Within DFT-PBE, wurtzite AlAs [P63mc] (+1.5% uniaxial strain along [1-100], other dimensions held) is found to have a theoretical smallest direct gap of 1.530 eV. In the lab, unstrained AlAs (zinc blende, F-43m) shows a smallest direct gap of 2.9 eV (photoresponse of surface barrier contact).

tungsten niobium sulfide (WNb3S8) [P-6m2, No. 187] (+1% equibiaxial strain in (0001)) was studied in DFT (LDA) (remark: doubtful), where its density of states within about 0.4 eV of the Fermi level equals 0.524 states/eV per atom.

AlB3As4 [Imm2, No. 44] was studied in r²SCAN+D3(BJ), where its density equals 3.618 g/cm³, its mean distance to the nearest neighbour equals 2.004 Å, its lattice constant a equals 3.505 Å, its lattice constant b equals 15.09 Å, its lattice constant c equals 6.235 Å and its mean distance from the As site to its first shell of neighbours equals 2.006 Å.

Within hybrid DFT (HSE06), YScAlN3 [P3m1] (+2.4% uniaxial strain along [1-100]) is found to have a theoretical smallest direct gap of 2.514 eV.

chalcopyrite LiInTe2 was studied in DFT (r2SCAN), where its elastic Debye temperature equals 163.9 K.

Within HSE06@PBE, In2GaAlO6 [Cm] (-3.6% biaxial strain in the (100) plane, other dimensions held) is found to have a theoretical band gap of 3.63 eV.

magnesium bismuth oxide (MgBi2O5) [Cmcm, No. 63] (external pressure of 3 GPa) was studied in DFT-PBEsol, where its volume equals 15.1 Å³ per atom.

Within DFT-PBEsol, HfSiO4 [P-6m2, No. 187] (+1% equibiaxial strain in (10-10)) is found to have a lowest optical phonon at the zone centre (negative if imaginary) of 21.86 cm⁻¹, a mean electronic relative permittivity of 2.264 and a long-wavelength refractive index (mean over directions) of 1.504. Measurements on unstrained HfSiO4 (phase not stated) find an electronic permittivity of 3.8.

Fe3Pt2Ni3 intermetallic [Pmmm, No. 47] was studied in EAM (force field), where its volume equals 11.7 Å³ per atom.

Zr4V4W3Re intermetallic [C2/m, No. 12] (under uniaxial strain of +2% in the [100] direction, other dimensions fixed) was studied in AM05, where its energy relative to the unstrained cell equals 5.953 meV/atom and its uniaxial stress, positive in tension equals 5.240 GPa.

scandium indium zirconium nitride (ScInZr2N4) [Cmmm, No. 65] was studied in DFT-PBEsol, where its formation energy equals -1.38 eV per atom.

Within DFT-PBEsol, SnSiO4 [Cmmm] (+6.75% shear strain between [001] and [010]) is found to have a hole mass (harmonic mean over directions) of 1.327 m_e, an energy relative to the unstrained cell of 11.49 meV/atom and a shear stress of 5.444 GPa.